Simulation summary

The (010) face of WPt5 [Cmmm] (17.6 Å film) was studied in r2SCAN meta-GGA, where its density of states within about 0.2 eV of the Fermi energy equals 0.983 states/eV per atom.
Within PET-OMat-S (machine-learned potential), FeP [C2/m] is found to have a Voigt–Reuss–Hill shear modulus of 72.06 GPa, an aggregate Young's modulus Y (VRH) of 192.3 GPa, a Poisson's ratio (Hill) of 0.334, a longitudinal sound speed in the polycrystalline material of 6.807 km/s, an aggregate shear-wave velocity V_S of 3.396 km/s and a Debye temperature derived from elastic moduli of 502.1 K.
A ruthenium substitutional on titanium (Ru_Ti) in Ruddlesden-Popper distrontium titanate [I4/mmm] (1 in 5) was studied in r2SCAN meta-GGA, where its energy of substitution equals 6.8 eV.
Within r2SCAN meta-GGA, a neutral lanthanum vacancy (V_La) in LaPtSn [P31m] (27-atom cell, from the pure elements) is found to have a formation energy E_f of 3.5 eV.
Within HSE06 hybrid DFT, Co6Ga4Sn3Ge [C2] (remark: doubtful: it includes the strain energy of another functional's geometry) is found to have an enthalpy of mixing ΔH_mix from the Immm end members Co3Ga2Ge2 and Co3Ga2Sn2 of -14.71 meV/atom.
A tin substitutional on vanadium (Sn_V) (site 1 of 2) in SrNb2V2O11 [Cm] (1 in 4) was studied in DFT (PBEsol), where its net spin magnetization integrated over the cell equals 0.921 μB and its maximum local spin moment equals 0.399 μB.
Within r2SCAN meta-GGA, the (0001) surface of CaAu3Zn3 [P63/m] (4.2 Å film) is found to have a nearest-neighbor distance averaged over all atoms of 2.567 angstrom, a vertical distance between the film's topmost and bottommost nuclei of 3.184 angstrom and a shortest interatomic distance of 2.498 angstrom.
Within DFT-LDA, ordered Cd0.5Hg0.5O [Pmmn] is found to have an E_form of -1.2 eV/atom.
Bi substituting for Co in Heusler FeCo2Ge [Fm-3m] (1 in 16) was studied in DFT-LDA, where its density of states within about 0.4 eV of the Fermi energy equals 1.158 states/eV per atom, its spin polarization around the Fermi energy equals -61.75 %, its net spin magnetization integrated over the cell equals 39.27 μB and its maximum local spin moment equals 2.614 μB.
Within PET-OMat-S (machine-learned potential), NbAg2 [P6/mmm] is found to have a volume per atom of 18 A^3/atom.
ZnAlGaSiAs4 [I-4] was studied in r2SCAN meta-GGA, where its K_0 equals 75 GPa.
A cerium substitutional on niobium (Ce_Nb) in β-niobium hemicarbide (1 in 18) was studied in r2SCAN+SOC (remark: doubtful: it includes the strain energy of another functional's geometry), where its energy of substitution equals 2.5 eV.
In experiments on MgO (Fm-3m), a = 4.2 Å (rock salt, powder XRD) and the density is 3.58 g/cm³ (Irtran 5). B1 magnesium monoxide was studied in r2SCAN meta-GGA, where its unit cell dimension a equals 4.195 angstrom, its density equals 3.626 g cm⁻³, its nearest-neighbor distance averaged over all atoms equals 2.097 angstrom and its mean nearest-neighbour (NN) distance of magnesium for a coordination number of 6 equals 2.097 angstrom.
Within r2SCAN+rVV10+SOC, the (11-20) face of TiMo2 [P-3m1] (8.8 Å film) is found to have a vacuum work function of 4.5 eV.
BaPbMgF6 [Cmcm] was studied in SevenNet-0 (machine-learned potential) (remark: doubtful: the cell and its end members may not have kept one structure), where its enthalpy of mixing ΔH_mix from the I4/mmm end members Ba2MgF6 and Pb2MgF6 equals -18.24 meV/atom.
Within r2SCAN meta-GGA, Ge3Sn3Pb2 [C2] (remark: doubtful: the cell and its end members may not have kept one structure) is found to have an enthalpy of mixing ΔH_mix from the Fmm2 end members Ge3Sn5 and Ge3Pb5 of 13.13 meV/atom.
Within HSE06 hybrid DFT, a tin substitutional on germanium (Sn_Ge) (site 4 of 8) in Ge11Si [C2] (1 in 33) is found to have a calculated widest gap in the density of states around E_F of 0.731 eV and a calculated gap between the highest occupied and lowest unoccupied levels of 0.731 eV.
The (11-20) face of Sc4Pt2AuAg [R-3m] (11.7 Å film) was studied in HSE06 hybrid DFT, where its density of states within about 0.2 eV of the Fermi energy equals 0.582 states/eV per atom.
Within optB86b-vdW, the (110) face of BaTiS4 [C2/c] (12.7 Å film) is found to have an electron affinity of 3.6 eV.
The neutral selenium self-interstitial (Se_i) in Ca2Al2Se5 [P-3m1] (36-atom cell, from the pure elements) was studied in r2SCAN+D4 (remark: doubtful: it includes the strain energy of another functional's geometry), where its formation energy E_f equals 1.5 eV.
Within r2SCAN meta-GGA, the neutral nitrogen self-interstitial (N_i) in Hf2Zr3C2N3 [Cm] (30-atom cell) is found to have a maximum host-atom displacement of 0.177 angstrom.
The (11-20) face of Zr2Se [P6_3/mmc] (3.5 Å film) was studied in r2SCAN meta-GGA, where its vacuum work function equals 4.2 eV.
Measurements on Fe (Im-3m) find a work function of 4.67 eV ((001) face). Within r2SCAN meta-GGA, the (001) face of A15 elemental iron (9.4 Å film) is found to have a vacuum work function of 3.8 eV.
A hafnium substitutional on lutetium (Hf_Lu) in M-type lutetium orthotantalate [C2/c] (1 in 4) was studied in r2SCAN+D3(BJ) (remark: doubtful: differences from other cells or methods may come from unequal k-meshes, smearings or other settings), where its maximum local spin moment equals 0.367 μB.
The (101) face of Hf4InSn [P4/mcc] (8.6 Å film) was studied in r2SCAN meta-GGA, where its density of states within about 0.2 eV of the Fermi energy equals 0.746 states/eV per atom.
Within HSE06 hybrid DFT, lutetium digermanate (Lu2Ge2O7) [C2/m] is found to have a unit cell dimension a of 6.863 angstrom, a b-axis length of 9.040 angstrom, a c of 4.960 angstrom, a density of 6.710 g cm⁻³, a nearest-neighbor distance averaged over all atoms of 1.828 angstrom and a ∠(a, c) of the conventional cell of 102.5 deg.
Within r2SCAN meta-GGA, the neutral boron interstitial (B_i) in B2 CaPd (32-atom cell) is found to have a density of states within about 0.4 eV of the Fermi energy of 0.380 states/eV per atom.
Within r2SCAN meta-GGA, Y2NiAl4Si2 [I4/mmm] is found to have a volume per atom of 18 A^3/atom.
A neutral La-on-Ba antisite in BaCa2LaNi [P4/mmm] (30-atom cell) was studied in r2SCAN meta-GGA, where its average displacement of first-nearest-neighbor atoms away from the defect site equals -0.079 angstrom and its maximum host-atom displacement equals 0.153 angstrom.
Within r2SCAN meta-GGA, neutral antisite silver on the gallium sublattice (Ag_Ga) in Sr2AgGa [P4/mmm] (32-atom cell) is found to have an average displacement of first-nearest-neighbor atoms away from the defect site of 0.013 angstrom and a maximum host-atom displacement of 0.025 angstrom.
An arsenic substitutional on sulfur (As_S) (site 6 of 7) in MgCd2Zn4S7 [Cm] (1 in 14) was studied in r2SCAN+D3(BJ)-ATM, where its energy of substitution equals 3.0 eV.
Within DFT (PBEsol), Ta2MnIn [P4/mmm] is found to have a density of states within about 0.4 eV of the Fermi energy of 0.717 states/eV per atom.